Task: estimate the GGA-PBEsol result for PtNiAl2 [Fm-3m] (remark: without LO-TO splitting).
Answer: top zone-centre optical mode 321 cm⁻¹

Q: What does HSE give for NaAlSiSe4 [I-4] (on the lattice of AgAlSiSe4) (remark: without LO-TO splitting)?
A: The top zone-centre optical mode is 442 cm⁻¹.

Q: What does WC give for SnGe5 [Cm]?
A: The near-Fermi-level density of states (DOS, window half-width ≈ 0.4 eV) is 0.085 states/eV per atom.

Measurements on ZrO2 (monoclinic, P21/c) find a smallest direct gap of 5.3 eV (electron energy loss spectroscopy).
Q: What does RS-DDH give for the zirconium oxide ZrO₂ [No. 12]?
A: The theoretical smallest valence-to-conduction band gap at the same k-point is 7.082 eV.

Task: estimate the GGA-PBEsol result for the hafnium tungsten antimonide Hf₂WSb [No. 123].
Answer: average volume per atom 19.3 A^3/atom

Q: What does GGA-PBEsol give for As2 Ga3 P1 [No. 36]?
A: The lowest zone-centre optic mode frequency (negative when imaginary) is 59.57 cm⁻¹, the directionally averaged lattice thermal conductivity κ_L at 300 K is 28.36 W m⁻¹ K⁻¹ and the orientation-averaged phonon thermal conductivity at 300 K for isotopically pure material is 28.84 W m⁻¹ K⁻¹.

Task: estimate the HSE result for SrCa2SSe2 [Immm].
Answer: S-wave velocity of the polycrystalline material 3.032 km/s and Θ_D (elastic) 334.5 K

Task: estimate the SCAN result for AlBNP [P3m1] (-1% uniaxial strain along [1-100]).
Answer: total energy per atom referenced to zero strain 1.387 meV/atom and uniaxial tensile stress (negative in compression) -3.774 GPa